Computed values

With PBEsol, we obtain for reidite (zirconium orthosilicate) a shear modulus μ of 109 GPa and a Young's modulus (Y) of 285 GPa. When ZrSiO4 (zircon, I41/amd) is measured, the shear modulus is 108.92 GPa (single crystal, 298 K, Hill average from single-crystal elastic constants, ultrasonic pulse) and the Young's modulus is 226 GPa (ceramic, 293 K, sintered thin rods).

With r2SCAN, we obtain for the (110) SnGa2BeAs4 surface (I-42m, no. 121) a surface energy γ of 0.78 J/m^2.

With r2SCAN, we obtain for AlZr5Ge2N (Cmcm, no. 63) a K0 of 141 GPa.

With rev-vdW-DF2, we obtain for CuTe5 (P-3m1) a volumetric mass density of 7.03 g/cm^3, an energy relative to competing phases of 43 meV/atom and a total density of states (TDOS) at EF of 0.56 per eV per atom.

Calculations on WNbCsO6 (Cc, no. 9) with HSE06 yield a theoretical band gap Eg of 4.45 eV. Measurements on WNbCsO6 (alloy, Fd-3m) find a band gap of 3.5 eV (diffuse reflectance).

With r2SCAN, we obtain for AlPtSi (F-43m, no. 216) a net spin moment of 0.00 μB per atom.

Calculations on ZnCdSbAs (P2_1/c, no. 14) with Boltzmann equation in r2SCAN yield a fraction of the phonon thermal conductivity carried by interband tunneling at 300 K (r2SCAN BTE) of 13.81 %, an anisotropy factor κ_lat(max)/κ_lat(min) at T = 300 K from the BTE with the r2SCAN meta-GGA of 1.55, a lattice thermal conductivity along the least conductive direction at 300 K (BTE, r2SCAN) of 0.94 W/(m·K), a mean phonon Γ/ω at 300 K (r2SCAN BTE) of 4.88 % and an average lattice thermal conductivity at 300 K from the Boltzmann transport equation with r2SCAN of 1.23 W/(m·K).

Calculations on Hf4Cr3Na2Si3O24 (C2, no. 5) with r2SCAN yield a theoretical band gap Eg of 2.00 eV.